PBEsol run on CaRhNiSi2 (I-4m2) finished: average volume per atom = 15.6 Å³/atom
PET-OMAD-S (machine-learned potential) run on TiPd7 (I4/mmm), under biaxial strain of -1.2% in the (100) plane finished: average volume per atom = 14.4 Å³/atom
RPA@r2SCAN run on MoIr (P4/mmm) finished: formation energy per atom = -0.31 eV atom⁻¹
SevenNet-l3i5 (machine-learned potential) run on La2Ru3Pt (R-3m) finished: stiffness matrix element C44 = 22.75 GPa, νH = 0.452, polycrystalline P-wave velocity = 3.715 km s⁻¹, transverse elastic wave velocity in the polycrystal = 1.096 km s⁻¹, Debye characteristic temperature from elastic data = 137.9 K
vdW-DF2 run on SrAg5 (P6/mmm) finished: DOS within ~0.2 eV of EF = 0.404 states/eV per atom
BLYP run on InBAl2Sb4 (I-4) (remark: doubtful: it includes the strain energy of another functional's geometry) finished: formation energy per atom = -0.03 eV atom⁻¹
HSE03 run on SrAuO2 (R-3m) (remark: doubtful: the cell isn't fully relaxed) finished: average volume per atom = 20.1 Å³/atom
r2SCAN run on full-Heusler NbFe2Al, under biaxial strain of -1% in the (110) plane finished: E_strained − E_unstrained = 4.130 meV atom⁻¹, average in-plane stress (tensile positive) = -5.019 GPa
LDA run on ordered Cd0.25Hg0.75S0.25Te0.75 (R3m) finished: Hill shear modulus = 13.17 GPa, E_Hill = 36.27 GPa, stiffness matrix element C11 = 68.95 GPa, stiffness matrix element C12 = 40.12 GPa, stiffness matrix element C13 = 36.55 GPa, stiffness matrix element C33 = 78.84 GPa
r2SCAN run on Cr2PtAu5 (I4/mmm) finished: average volume per atom = 16.6 Å³/atom
rVV10 run on TiReS3Se (P3m1) finished: stiffness matrix element C13 = 10.38 GPa, stiffness matrix element C33 = 70.77 GPa, stiffness matrix element C44 = 10.57 GPa, highest spin moment of any atom = 0.222 Bohr magnetons, νH = 0.332
PET-OMAD-S (machine-learned potential) run on MgCu6In (P-6m2) finished: average volume per atom = 13.3 Å³/atom
WC run on Cs2NaLuI6 (Fm-3m) finished: calculated band gap = 3.31 eV
r2SCAN run on ordered Hf0.5Ti0.5SiS4 (I-4m2) finished: hole effective mass mh* harmonically averaged over directions = 0.976 m_e, Γ-point frequency of the computational cell's topmost phonon branch = 602.6 cm-1
EAM (force field) run on TiFeNiAl (F-43m), under biaxial strain of +3% in the (001) plane finished: E_strained − E_unstrained = 4.883 meV atom⁻¹, average in-plane stress (tensile positive) = 2.014 GPa
PBEsol run on NbAlCo4 (F-43m) (remark: without LO-TO splitting) finished: highest optical phonon frequency at Γ = 408 cm-1
mBEEF run on Mg2Pb4TeSSe4 (C2/m) finished: formation energy per atom = -0.71 eV atom⁻¹
PBEsol run on CsAuSe2O8 (P-1) finished: Hill shear modulus = 6.96 GPa, E_Hill = 17.05 GPa, νH = 0.224, polycrystalline P-wave velocity = 2.026 km s⁻¹, transverse elastic wave velocity in the polycrystal = 1.208 km s⁻¹
r2SCAN run on Ni2AgZn (Fm-3m), at a pressure of 16 GPa finished: average volume per atom = 11.7 Å³/atom
PBEsol run on SrBi2ZrO6 (R-3) finished: average volume per atom = 16.1 Å³/atom
HSE06+D3 run on BiTeF (P3m1), +0.8% uniaxial strain along [11-20] finished: frequency of the lowest Γ-point optical mode (negative values denote imaginary frequencies) = 73.45 cm-1
r2SCAN+SOC run on Ca3Li2Zn2P4 (P-3m1) finished: calculated band gap = 0.99 eV
PBEsol on HSE06 bands + SOC run on AuAlS2 (Pccm) finished: directionally averaged electron mobility at 300 K = 286.0 cm² V⁻¹ s⁻¹, μp at 300 K (isotropic average) = 312.5 cm² V⁻¹ s⁻¹
vdW-DF2 run on Sn4As7N (R3) finished: average volume per atom = 27.6 Å³/atom
r2SCANh run on ordered Ga0.625In0.375As (P3m1) finished: calculated band gap = 0.71 eV
HSE06 run on alpha-TiPd, under +1.12% shear between [001] and [100] finished: frequency of the lowest Γ-point optical mode (negative values denote imaginary frequencies) = 81.83 cm-1
PET-OMat-S (machine-learned potential) run on Co2WSi3 (P-4m2) finished: formation energy per atom = -0.32 eV atom⁻¹
PBEsol run on La2InCuSi2 (P-6m2), on the lattice of La2AgCuSi2 finished: DOS within ~0.2 eV of EF = 0.709 states/eV per atom, direction-averaged ωp = 2.652 eV, ωp (basal plane) = 2.746 eV, ρ0λ averaged over transport directions = 20.19 10⁻¹⁶ Ω m², in-plane ρ0 × λ (⊥ c) = 21.27 10⁻¹⁶ Ω m²
r2SCAN run on In3NAs2 (P3m1), under biaxial strain of -1% in the (10-10) plane finished: DOS within ~0.2 eV of EF = 0.099 states/eV per atom, E_strained − E_unstrained = 1.598 meV atom⁻¹, average in-plane stress (tensile positive) = -1.117 GPa
PBEsol run on Zr2PdZn (P4/mmm) (remark: doubtful) finished: ωp (basal plane) = 4.267 eV
r2SCAN+D3(BJ)-ATM run on chalcopyrite copper aluminum diselenide finished: average volume per atom = 21.4 Å³/atom [experimental value: volume 21.54 Å³/atom (diffraction)]
BEEF-vdW run on CsRbSe (F-43m) finished: bulk elastic modulus = 12 GPa